Computed values

According to SevenNet-0 (machine-learned potential), Pb₃HfTi₂O₉ (No. 99) has a volume of 14.0 A^3/atom. According to PET-OMat-S (machine-learned potential), Mn₂NiO₃ (No. 164) has a volume of 10.8 A^3/atom. At the DFT-PBE level, α-WP₂ shows a DOS within ~0.2 eV of EF of 0.297 states/eV per atom. At the HSE06@PBE level, alpha-quartz SiO2 (P3121) (+2.25% biaxial strain in the (0001) plane, other dimensions held) shows a calculated direct gap Eg,dir of 7.858 eV. Experiment gives unstrained SiO2 (P42/mnm) an optical gap of 8.75 eV (single crystal, 290 K, optical absorption threshold). According to DFT-PBEsol, HfTiSiGe (No. 47) has a DOS within ~0.2 eV of EF of 0.542 states/eV per atom and a mean Fermi speed of 3.833 10⁵ m/s. At the DFT-PBEsol level, delta-WN (with the lattice vectors of WC) shows a second-order elastic constant C13 of 263.5 GPa, a second-order elastic constant C33 of 739.3 GPa, a second-order elastic constant C44 of 112.9 GPa, a VRH Poisson's ratio of 0.307, a polycrystalline longitudinal sound velocity of 6.091 km/s and a shear sound speed (polycrystalline) of 3.215 km/s. According to DFT-r2SCAN, CuFeOSe (No. 156) (remark: not the ground state) has a DOS within ~0.2 eV of EF of 0.460 states/eV per atom, a mean Fermi speed of 2.513 10⁵ m/s, a spin polarization near EF of -47.12 % and a maximum atom-resolved spin moment of 3.448 μB. At the HSE06@PBE level, ordered MoS₀.₂₅Se₁.₇₅ (No. 6) ([100] axis strained uniaxially by -2.4%) shows a calculated direct gap Eg,dir of 1.425 eV. At the DFT (LDA) level, Mn₆PbGe (No. 187) (remark: doubtful: it includes the strain energy of another functional's geometry) shows an E_form of 0.34 eV/atom. According to PET-MAD-S 1.6+D3(BJ) (machine-learned potential), trigonal Te (No. 152) ([1-100]–[11-20] shear strain: +1.5%) has a wavenumber of the lowest-lying optical phonon at the Brillouin zone centre (negative if imaginary) of 85.61 cm⁻¹. At the PW91 level, ordered Sn₀.₅Si₀.₅O₂ (No. 216) shows a calculated electronic band gap of 2.98 eV. At the DFT (LDA) level, B20 RuSi ((001) biaxial strain, ε = +0.75%) shows a calculated direct gap Eg,dir of 0.304 eV. Experimentally, unstrained RuSi (P213) has a band gap of 0.26 eV (electrical transport). According to PET-OMat-S (machine-learned potential), orthorhombic NiGe (Pnma) (remark: without LO-TO splitting) has a top zone-centre optical mode of 263 cm⁻¹. At the DFT-r2SCAN level, Ta6CN2 (C2/m) (+2.4% biaxial strain in the (001) plane) shows a DOS within ~0.2 eV of EF of 0.414 states/eV per atom, an energy difference ΔE with respect to the unstrained lattice of 18.06 meV/atom and a mean in-plane stress σ∥ (positive = tensile) of 8.652 GPa. At the DFT-PBEsol level, RuCo₃Si₄ (No. 146) ([0001]–[1-100] shear strain: +4.5%) shows a calculated electronic band gap of 0.00 eV. According to PET-OMat-S (machine-learned potential), NbFeP (No. 216) has a wavenumber of the lowest-lying optical phonon at the Brillouin zone centre (negative if imaginary) of 283.6 cm⁻¹. According to DFT-PBEsol, RbBr (No. 225) (with the lattice vectors of RbCl) has an orientationally averaged electronic relative permittivity εr,∞ of 2.782, a polarization-averaged long-wavelength refractive index of 1.668 and a birefringence (ne − no) of 0.000. When unstrained RbBr (Fm-3m) is measured, the electronic permittivity is 2.3. When unstrained RbBr (rocksalt, Fm-3m) is measured, the refractive index is 1.55 (single crystal). According to DFT-PBE, ScHf4N5 (I4/m) (-3% uniaxial strain along [110]) has a volume of 11.4 A^3/atom. According to MS2, zinc-blende GaAs (F-43m) has a bulk modulus B of 74 GPa. Measurements on it find a bulk modulus of 75.4 GPa (single crystal, 298 K, from single-crystal elastic constants). According to PET-OMAD-S (machine-learned potential), In2AsSb (P-4m2) (on the lattice of In2PSb) has a bulk modulus B of 61 GPa. According to DFT-PBEsol, NdRh₃C (No. 221) ((001) biaxial strain, ε = +1.5%) has a volumetric mass density of 10.48 g/cc, a mean nearest-neighbour distance of 2.259 angstrom, a shortest Nd–X distance (X in the first shell) of 2.951 angstrom, a d_max from Nd to its first coordination shell of 2.993 angstrom and a (001) out-of-plane strain of -1.417 %. At the EAM (force field) level, CoPdPt (P3m1) shows a wavenumber of the lowest-lying optical phonon at the Brillouin zone centre (negative if imaginary) of 75.40 cm⁻¹. At the PBE+D3(BJ) level, VMn3O8 (R-3m) (+0.75% uniaxial strain along [11-20]) shows a magnetization M of 0.83 μ_B/atom. At the DFT (LDA) level, anatase HfO2 (I41/amd) (remark: doubtful: it includes the strain energy of another functional's geometry) shows an E_form of -3.83 eV/atom. As measured, HfO2 (phase not stated) has a formation enthalpy of -271.1 kcal/mol (298 K).